Simulation summary

PBE+U gives AlAuO₁₂Sb₄ [P2/m] (remark: doubtful) a near-Fermi-level density of states (DOS, window half-width ≈ 0.4 eV) of 0.103 states/eV per atom.
SevenNet-0 (machine-learned potential) gives Cd₂Hg₂S₃Se [P3m1] (-1.5% biaxial strain parallel to (112̄0)) a volume of 27.2 Å³/atom.
DFT (PBEsol) gives GaAlAsSb [R3m] (+1% biaxial strain in the (10-10) plane) a c lattice constant of 20.70 Å, a ρ_calc of 4.665 g/cm3, an average nearest-neighbor distance of 2.524 Å, a smallest first-neighbour distance of arsenic of 2.487 Å, a first-shell As bond distance (max.) of 2.533 Å and a strain along the (101̄0) plane normal of -0.636 %.
r2SCAN+D4 predicts that AsIn₃P₂ [I4̄m2] has a bulk modulus of 66 GPa.
PET-OMat-S (machine-learned potential) gives N₅Sc₄Y [R3̄m] (remark: without LO-TO splitting) a highest-frequency Γ mode without LO–TO splitting of 617 1/cm.
DFT-LDA gives AlGa₂P₃ [I4̄m2] a bulk modulus of 90 GPa.
r2SCAN meta-GGA gives SnGe2SiO8 [C2/m] a hole conductivity effective mass (directional harmonic mean) of 1.392 m0.
DFT (PBEsol) predicts that AlIn₂N₅Sc₂ [I4mm] (+1.6% [001] uniaxial strain) (remark: doubtful: the gap is so narrow that the bands may be crossed or inverted) has a computed min. direct gap of 0.485 eV.
HSE06 hybrid DFT gives HfTi3O8 [C2/m] (+0.75% uniaxial strain along [001]) a computed min. direct gap of 3.454 eV.
GFN1-xTB (tight binding) gives Al₅As₃P₂ [Cm] a shear modulus (VRH average) of 32.34 GPa and a VRH Young's modulus of 83.78 GPa.
MACE-MPA-0 (machine-learned potential) gives α-NiS [P6₃/mmc] (P63/mmc symmetry prior to optimization) an E_form of -0.27 eV atom⁻¹. Experiment gives it a formation enthalpy of -0.481 eV/atom (NiAs type, 298 K).
PET-OMat-S (machine-learned potential) predicts that AlCuRh [P3m1] has a lowest zone-center optical phonon frequency (negative if imaginary) of 93.08 1/cm.
DFT (PBEsol) predicts that MoNb2CN2 [P-6m2] has an E_form of -0.80 eV atom⁻¹.
WC gives Mg3ZnO4 [Pmmm] (-1% uniaxial strain along [100]) a computed band gap of 3.00 eV.
DFT (PBEsol) predicts that high quartz (O₂Si) (+0.75% [11̄00] uniaxial strain) has a strain energy per atom of 0.297 meV/atom and a stress along the uniaxial loading direction (positive for tension) of 0.948 GPa.
DFT (PBEsol) gives MoNbRe₂ [C2/m] a near-Fermi-level density of states (DOS, window half-width ≈ 0.2 eV) of 0.740 states/eV per atom and an average v_F of 6.247 10⁵ m/s.
DFT (PBE) predicts that GaN₄Y₃ [P3m1] (P = 8 GPa) has a lowest zone-center optical phonon frequency (negative if imaginary) of 108.1 1/cm.
DFT-LDA predicts that KAuSeO6 [P312] (remark: doubtful) has a conduction-band effective mass of 2.85 m0.
DFT (PBEsol) gives half-Heusler PtSbY a lattice parameter a of 6.530 Å, a ρ_calc of 9.679 g/cm3, an average nearest-neighbor distance of 2.828 Å, a smallest first-neighbour distance of antimony of 2.828 Å and a first-shell Sb bond distance (max.) of 2.828 Å. Measurements on it find a = 6.538 Å (MgAgAs type).
rVV10 predicts that 3R-GaSe (+1.5% biaxial strain parallel to (0001)) has a volume of 26.1 Å³/atom. Experimentally, unstrained GaSe (P63/mmc) has a volume of 24.13 Å³/atom (diffraction).
DFT (PBEsol) predicts that Ga₂S₂Se₂Zn [Cmm2] (remark: doubtful: it includes the strain energy of another functional's geometry) has an E_form of -0.67 eV atom⁻¹.
PET-MAD-S 1.6+D3(BJ) (machine-learned potential) predicts that S₇TeW₄ [Cm] (-1.6% [100] uniaxial strain) has a volume of 18.9 Å³/atom.
DFT-LDA gives Ge₉Si [R3m] ([11̄00]–[0001] shear strain: +1.5%) an average nearest-neighbor distance of 2.418 Å, a smallest first-neighbour distance of germanium of 2.386 Å and a first-shell Ge bond distance (max.) of 2.442 Å.
DFT-LDA gives 1T-HfS2 [P-3m1] (+1% biaxial strain in the (0001) plane) a strain energy per atom of 2.093 meV/atom and an average in-plane normal stress (+ tensile, − compressive) of 1.721 GPa.
DFT (PBE) gives Sb₄Si₃ [Fd3̄m] an E_form of 0.37 eV atom⁻¹.
GFN1-xTB (tight binding) gives O₂Ti [P3₂21] (+1.2% biaxial strain parallel to (112̄0)) a hole conductivity effective mass (directional harmonic mean) of 2.665 m0, a strain energy per atom of 1.259 meV/atom and an average in-plane normal stress (+ tensile, − compressive) of 0.990 GPa. In experiments on unstrained O2Ti (anatase, I41/amd), the hole mass is 0.8 m_e (298 K).
DFT (PBE) gives a two-dimensional (2D) nanosheet of BrIPb (remark: doubtful) an electron affinity (EA) of 4.18 eV.
PET-OMat-S (machine-learned potential) predicts that OZn [P6₃mc] has a volume of 12.4 Å³/atom.
GW (G₀W₀@PBE) predicts that Al₂AsSb [P3m1] has a computed min. direct gap of 1.275 eV.
rVV10 gives C₂Ge₃Si [P3m1] (P = 2 GPa) a near-Fermi-level density of states (DOS, window half-width ≈ 0.2 eV) of 0.293 states/eV per atom.
r2SCAN meta-GGA predicts that Be₃CdS₂Te₂ [R3m] has a volume of 21.2 Å³/atom.
SevenNet-l3i5 (machine-learned potential) gives SrSiCO [P3m1] (remark: without LO-TO splitting) a highest-frequency Γ mode without LO–TO splitting of 998 1/cm.